Calculated properties

Al5P3Sb2 (R3m) | DFT-PBE (remark: doubtful: the gap is so narrow that the bands may be inverted) | hole effective mass (harmonic mean over directions): 0.278 mₑ
CuGaO2 (copper gallium oxide) (P-6m2) | DFT (LDA) | net magnetic moment μ: 0.09 μB per atom
Sn5SiGe6 (P3m1), (11-20) plane strained biaxially by -2% | DFT (LDA) | V/N: 25.3 Å3/atom
zinc-blende gallium arsenide (F-43m), (110) plane strained biaxially by -1% | CHGNet 0.3.0 (machine-learned potential) | V/N: 23.5 Å3/atom; vs measured: unstrained GaAs (F-43m): volume = 22.59 Å³/atom (diffraction)
cubic Laves phase lanthanum dialuminide (Fd-3m) | DFT (LDA) | Poisson's ratio (Voigt–Reuss–Hill average): 0.223 | polycrystalline longitudinal elastic wave velocity vl: 5.268 km/s | aggregate shear-wave velocity VS: 3.144 km/s | Debye temperature from elastic wave velocities: 373.1 K; vs measured: Debye temperature = 374 K (cubic Laves)
TiHfC2 (R3m) | DFT (LDA) (remark: doubtful: the gap is so narrow that the bands may be inverted) | hole effective mass (harmonic mean over directions): 1.383 mₑ
InGa3TeSe3 (P3m1) | PBE+D3(BJ) | V/N: 27.1 Å3/atom
YAl4BN6 (P3m1) | DFT (r2SCAN) | CBM effective mass: 1.70 mₑ